Cd4GeSiO8 [P2/m] (+2.4% biaxial strain in the (010) plane) was studied in rev-vdW-DF2, where its volume equals 12.0 Å³ per atom.
Experimentally, FeZn13 (C2/m) has a volume of 14.66 Å³/atom (293 K, diffraction). Within HSEsol, FeZn13 [C2/m] is found to have a volume of 13.9 Å³ per atom.
Within hybrid DFT (HSE06), rhombohedral MoPd4 [R-3m, #166] is found to have a volume of 14.9 Å³ per atom.
Within DFT (PBEsol), monoclinic S4SeSr6Te [C2/m, #12] (at 0.5 GPa) is found to have a volume of 28.4 Å³ per atom.
In experiments on CeSF (P4/nmm), the volume is 18.45 Å³/atom (diffraction). Within SevenNet-l3i5 (machine-learned potential), hexagonal cerium fluorosulfide (CeSF) [P63/mmc, #194] is found to have a volume of 18.7 Å³ per atom.
rhombohedral B2InN5Sc2 [R3m, #160] (at 1.5 GPa) was studied in PET-MAD-S 1.6 (machine-learned potential), where its volume equals 11.5 Å³ per atom.
rhombohedral Cd3In4 [R-3m, #166] (at 1.5 GPa) was studied in DFT (LDA), where its volume equals 22.6 Å³ per atom.
Within HISS, cubic tantalum phosphide (TaP) [Fm-3m, #225] is found to have a volume of 15.7 Å³ per atom.
tetragonal Co4Rh5Zn [P4/mmm, #123] (+2% uniaxial strain along [100]) was studied in DFT (PBEsol), where its volume equals 12.4 Å³ per atom.
Within GAM, monoclinic GaIn5P6 [C2/m, #12] is found to have a volume of 22.3 Å³ per atom.
monoclinic CH7P7O4 [Pc, #7] (-1% biaxial strain in the (100) plane) was studied in rVV10, where its volume equals 14.5 Å³ per atom.
NbMoIr2Co4 [Cmmm] was studied in SevenNet-l3i5 (machine-learned potential), where its volume equals 13.0 Å³ per atom.